When ordered Cs0.5Rb0.5HI2 (I422) is calculated with r2SCAN+D4, the theoretical direct gap E_g,dir is 4.303 eV.
We ran HSE06 on RhNiCuAl3 (Amm2) and found that its E_f is -0.60 eV/atom.
When Sc2PbS4 (R-3m) is calculated with r2SCAN+D3(BJ), the E_f is -0.93 eV/atom.
We ran HISS on Mg2Sc6N (Fm-3m) (remark: without LO-TO splitting) and found that its highest phonon wavenumber at q = 0 (without LO–TO splitting) is 388 cm⁻¹.
We ran PBEsol on ordered In0.5Ga0.5N (Pmc21) and found that its atomic volume is 13.3 Å^3/atom.
We ran r2SCAN on Ca2ScTaO6 (I4/m) and found that its ε_s is 89.7.
We ran r2SCAN on trigonal Ti2C (R-3m) (remark: without LO-TO splitting) and found that its highest phonon wavenumber at q = 0 (without LO–TO splitting) is 639 cm⁻¹.
When CdP2 (I4122) is calculated with r2SCANh, the theoretical direct gap E_g,dir is 2.256 eV. Measurements on CdP2 (P43212) find a band gap of 2.02 eV (single crystal, 293 K).
When GaAl3N2P2 (Pm) (+3% uniaxial strain along [001]) is calculated with r2SCAN, the theoretical direct gap E_g,dir is 1.050 eV.
When La4Y2O9 (P3m1) is calculated with r2SCAN, the E_f is -3.71 eV/atom.
When MnZnGe (P4/nmm) is calculated with r2SCAN-L (remark: not the ground state), the N(E) within ~0.2 eV of E_F is 0.623 states/eV per atom, the degree of spin polarisation around E_F is -26.86 % and the max. atomic spin moment m_s is 2.631 μ_B.
When Ti2CoAl3 (P4/mmm) is calculated with r2SCAN+SOC, the theoretical band-gap energy is 0.00 eV.
We ran HSE06 on α′-CoFe (-3% (111) biaxial strain) and found that its theoretical band-gap energy is 0.00 eV. In experiments on unstrained CoFe (phase not stated), the band gap is 0 eV (metallic, no gap).
When Ca2Sn3O8 (C2/m) is calculated with MACE-MPA-0 (machine-learned potential), the E_f is -2.29 eV/atom.
When SnGe5 (P3m1) (6 GPa) is calculated with GFN1-xTB (tight binding), the frequency of the lowest Γ-point optical mode (negative values denote imaginary frequencies) is 24.22 cm⁻¹.
When CoRh2Pd (I-4m2) is calculated with r2SCAN, the atomic volume is 13.7 Å^3/atom.
When CaWO4 (P2/c) (-1.6% (100) biaxial strain) is calculated with vdW-DF-cx, the energy relative to the unstrained structure is 3.822 meV/atom and the half-trace of the in-plane stress tensor (compression negative) is -3.100 GPa.
When MgZnO2 (P3m1) (+1% biaxial strain in the (0001) plane) is calculated with LDA, the theoretical band-gap energy is 1.59 eV. When Mg0.5Zn0.5O (alloy) is measured, the band gap is 4.5 eV (film, metastable solid solution).
We ran HSE06+D3 on SiBr3 (R-3) (2 GPa) (remark: without LO-TO splitting) and found that its highest phonon wavenumber at q = 0 (without LO–TO splitting) is 574 cm⁻¹.
We ran PBEsol on BaP (P-6m2) and found that its theoretical band-gap energy is 0.35 eV.
We ran r2SCAN on Sr2Sc3InO8 (Cm) and found that its ε_s is 20.1.
We ran LC-ωPBE on SiP (C2/m) and found that its theoretical band-gap energy is 5.92 eV. Measurements on SiP (Cmc21) find a band gap of 1.71 eV.
We ran PBEsol+D3(BJ) on ordered Cd0.5Hg0.5S0.75Te0.25 (Pm) and found that its theoretical band-gap energy is 0.00 eV.
When HfNbSi4C6 (Cm) is calculated with PBEsol, the atomic volume is 11.7 Å^3/atom.
When Ni2Si (Fm-3m) is calculated with PBEsol, the E_f is -0.43 eV/atom. As measured, Ni2Si (Pnma) has a formation enthalpy of -33.6 kcal/mol, or -0.486 eV/atom (298 K).
When Cd2MgZn3O6 (P1) is calculated with LDA, the m_e* is 0.13 m_0.
We ran rSCAN on B2AsSb (R3m) and found that its theoretical band-gap energy is 0.82 eV.
We ran HSE06 on PbHg2Zn2Se5 (I-4m2) and found that its density ρ is 6.604 g cm⁻³, its average distance from each atom to its closest neighbor is 2.611 angstrom, its a-axis length is 4.257 angstrom, its unit cell dimension c is 31.47 angstrom and its ⟨d_NN⟩ (Pb site, 4-fold coordination) is 2.931 angstrom.
We ran MS-B86bl on BaPb2Te3 (P-3m1) and found that its m_e* is 0.20 m_0.
We ran r2SCAN on ordered Cd0.125Hg0.5Zn0.375Te (P3m1) and found that its theoretical direct gap E_g,dir is 0.207 eV.
We ran PBEsol on Cu4Ag4Ge (I4/mmm) (remark: without LO-TO splitting) and found that its highest phonon wavenumber at q = 0 (without LO–TO splitting) is 199 cm⁻¹.
When Rh2FeSb (I4/mmm) is calculated with PBEsol+DMFT, the largest screened d-shell local moment in the paramagnetic phase is 2.693 μ_B and the largest unscreened (instantaneous) d-shell local moment is 2.847 μ_B.